SevenNet-0 (machine-learned potential) predicts that La₃ScO₆ (P3m1, no. 156) has a lowest optical phonon at the zone centre (negative if imaginary) of -36.03 cm⁻¹.
DFT-PBE predicts that Ni₂CuSn (Amm2, no. 38) (under 3 GPa) has a volume of 13.2 Å³ per atom. Measurements on Ni2CuSn (Fm-3m) at ambient pressure find a volume of 13.05 Å³/atom (diffraction).
PBE+D3(BJ) gives PbBi6Te10 (R-3m) a lattice constant a of 4.403 Å, a lattice constant c of 101.7 Å, a density of 7.983 g/cm³, a mean distance to the nearest neighbour of 3.113 Å, a shortest distance from Te to its first shell of neighbours of 3.065 Å and a longest distance from Te to its first shell of neighbours of 3.243 Å. When PbBi6Te10 (R-3m) is measured, a = 4.401, c = 102.538 Å (powder X-ray diffraction).
PBE+D3(BJ) predicts that VReS₄ (P3̄m1, no. 164) (+1% biaxial strain parallel to (0001)) has a strain normal to the (0001) plane of -0.500 %.
DFT-PBE predicts that Hg₂SeTe (P3m1, no. 156) (in the Cd₂SeTe lattice) has a mean distance to the nearest neighbour of 2.729 Å and a mean distance from the Hg site to its 4 nearest neighbours of 2.770 Å.
DFT-PBE predicts that BaSrMg₄Bi₄ (P3̄m1, no. 164) (+2.4% uniaxial deformation along [11̄00], cell otherwise fixed) (remark: doubtful: the gap is so narrow that the bands may be inverted) has a hole mass (harmonic mean over directions) of 0.068 m_e.
PBE+U gives Ba₄Co₂Sb₂O₉ (Fmmm, no. 69) a largest spin moment on one atom of 2.260 μB.
rev-vdW-DF2 gives Ge₂Sb₂S₅ (P3̄m1, no. 164) (in the Ge₂Ga₂S₅ lattice) a mean distance to the nearest neighbour of 2.602 Å and a mean distance from the Sb site to its 3 nearest neighbours of 2.609 Å.
GFN1-xTB (tight binding) predicts that In2PAs (P-4m2) (+4.5% uniaxial strain along [001]) (remark: without LO-TO splitting) has a top optical phonon of 322 cm⁻¹.
PBE+D3(BJ) gives NbWS₃Se (P3m1, no. 156) (-2% biaxial strain parallel to (0001)) a strain normal to the (0001) plane of 0.681 %.
rigid-ion Morse (force field) gives Mg4Zn3O7 (R3m) (at 8 GPa) a volume of 8.9 Å³ per atom.
DFT-PBE gives Cd3In2GeO8 (Cm) (+1.5% biaxial strain in the (001) plane) a lattice constant a of 18.60 Å, a lattice constant b of 3.452 Å, a lattice constant c of 6.225 Å, a density of 6.428 g/cm³, a mean distance to the nearest neighbour of 2.068 Å and a shortest distance from O to its first shell of neighbours of 1.784 Å.
DFT-PBEsol predicts that CaCuSe₂ (P4/mmm, no. 123) has an energy of formation of -0.89 eV per atom.
HSE06@PBE predicts that Ba₄As₂O (I4/mmm, no. 139) (in the Ba₄Sb₂O lattice) has a calculated band gap of 1.41 eV.
vdW-DF-cx predicts that InBNAs (P6̄m2, no. 187) (remark: doubtful) has a mean electron mass of 0.19 electron masses.
DFT (r2SCAN) gives ScGa₂AlO₆ (R3, no. 146) (remark: doubtful: it includes the strain energy of another functional's geometry) an energy of formation of -2.82 eV per atom.
DFT-PBEsol predicts that Al₂TaNbO₈ (Cm, no. 8) (uniaxial [100] strain of +3%) has an energy relative to the unstrained cell of 5.507 meV/atom and a uniaxial stress, positive in tension of 4.991 GPa.
DFT-PBEsol predicts that Co2Cu2Al (Imm2) (-1% uniaxial strain along [100]) (remark: doubtful) has a mean transverse strain of 0.329 %.
DFT-PBEsol gives a nanosheet of SrPbPI (remark: doubtful) an ionization potential of 6.08 eV.
MACE-MPA-0 (machine-learned potential) gives FeCoB (Cm, no. 8) an energy of formation of -0.29 eV per atom.
DFT-PBEsol gives InGaNAs (Pmm2, no. 25) (-1% biaxial strain parallel to (100)) a longest distance from N to its first shell of neighbours of 2.212 Å and a strain normal to the (100) plane of 1.278 %.
DFT (LDA) predicts that Se (Pbam, no. 55) (remark: doubtful: it includes the strain energy of another functional's geometry) has an energy relative to the P3221 structure of 80.15 meV/atom.
DFT (r2SCAN) gives W₂MoN₃ (Amm2, no. 38) (+2% (001) biaxial strain, out-of-plane dimension fixed) a calculated band gap of 0.00 eV.
DFT-PBE predicts that Al₃BN₄ (Pm, no. 6) (under 6 GPa) has a longest distance from Al to its first shell of neighbours of 1.942 Å and a change in volume of -2.625 %.